{"compound": "Ca4N2S", "space_group": "Pnma", "method": "r2SCAN+rVV10", "theoretical band gap [eV]": 2.4}
{"compound": "NaSrAs3O9·3H2O", "space_group": "P-1", "method": "r2SCAN0", "theoretical band gap [eV]": 6.9}
{"compound": "GeSiO4", "space_group": "I-4", "method": "G0W0 with spin-orbit coupling", "theoretical band gap [eV]": 8.6}
{"compound": "La2Hf2O7", "space_group": "Cmc2_1", "method": "r2SCAN", "theoretical band gap [eV]": 4.5, "experiment": "La2Hf2O7 (Fd-3m): band gap 5.6 eV (film, photoconductivity)"}
{"compound": "Sc4Zr3O12", "space_group": "P-1", "method": "HSE06", "theoretical band gap [eV]": 5.8}
{"compound": "AgBO2", "space_group": "Cc", "method": "r2SCAN", "theoretical band gap [eV]": 1.7}
{"compound": "Mn5CrO8", "space_group": "C2/m", "method": "r2SCAN+U", "theoretical band gap [eV]": 1.2}
{"compound": "zinc-blende CuCl", "method": "an optimally tuned hybrid with spin-orbit coupling", "theoretical band gap [eV]": 3.4, "experiment": "band gap 3.39 eV (2 K)"}
{"compound": "Pr2RhB10", "space_group": "Pbam", "method": "HSE06", "remark": "4f levels left out", "theoretical band gap [eV]": 0.0}
{"compound": "Ti3Mn2Ag", "space_group": "P4/mmm", "method": "revTPSS", "theoretical band gap [eV]": 0.0}
{"compound": "γ-BaAlF5", "space_group": "P21", "method": "HSE06", "theoretical band gap [eV]": 9.9}
{"compound": "MgAgAs-type ErPdSb", "method": "HSE06", "remark": "4f levels left out", "theoretical band gap [eV]": 0.4, "experiment": "band gap 0.28 eV (polycrystal, Arrhenius slope of high-temperature resistivity)"}
{"compound": "FeTaTe3", "space_group": "P21/m", "method": "HSE06", "theoretical band gap [eV]": 0.3}
{"compound": "CrTa2S6", "space_group": "C2/m", "method": "r2SCAN", "theoretical band gap [eV]": 0.0}
{"compound": "Ho3ScO6", "space_group": "R-3", "method": "HSE06", "remark": "4f levels left out", "theoretical band gap [eV]": 6.1}
{"compound": "HfZr3C2", "space_group": "P-3m1", "method": "PBEsol", "theoretical band gap [eV]": 0.0}
{"compound": "EuHfF7", "space_group": "P2_1", "method": "HSE06", "theoretical band gap [eV]": 5.2}
{"compound": "InAlTe3", "space_group": "Cc", "method": "HSEsol", "theoretical band gap [eV]": 1.6}
{"compound": "Ca3Si2P4", "space_group": "P2_1/c", "method": "HSE06", "theoretical band gap [eV]": 1.5}
{"compound": "RbAg2I3", "space_group": "Cmcm", "method": "GW (G₀W₀@HSE06)", "theoretical band gap [eV]": 4.0}
{"compound": "InGeO3", "space_group": "P-31m", "method": "r2SCAN", "theoretical band gap [eV]": 1.9}
{"compound": "KCdAs", "space_group": "P4/nmm", "method": "r2SCAN+rVV10", "theoretical band gap [eV]": 0.7}
{"compound": "Cs3NaPb4", "space_group": "Cmcm", "method": "HSE06", "theoretical band gap [eV]": 0.9}
{"compound": "CsLiSO3·2H2O", "space_group": "Cm", "method": "HSE06", "theoretical band gap [eV]": 6.0}
{"compound": "GaAl7N8", "space_group": "Cm", "method": "HSE06", "theoretical band gap [eV]": 5.2}
{"compound": "KLi2Sb", "space_group": "Fm-3m", "method": "HSE06", "theoretical band gap [eV]": 2.0}
{"compound": "Cu9S5", "space_group": "R-3m", "method": "r2SCAN", "theoretical band gap [eV]": 0.0}
{"compound": "Nd2PdAu2", "space_group": "C2/m", "method": "r2SCAN", "remark": "4f levels left out", "theoretical band gap [eV]": 0.0}
{"compound": "pyrochlore Tm2Sn2O7", "method": "HSE06", "remark": "4f levels left out", "theoretical band gap [eV]": 4.5}
{"compound": "Ca6Si6O17(OH)2", "space_group": "P-1", "method": "r2SCAN", "theoretical band gap [eV]": 5.1}
{"compound": "chalcopyrite LiGaTe2", "method": "HSE06", "theoretical band gap [eV]": 2.5, "experiment": "band gap 2.41 eV"}
{"compound": "PbMn2O6", "space_group": "P-31m", "method": "r2SCAN+U", "theoretical band gap [eV]": 1.2}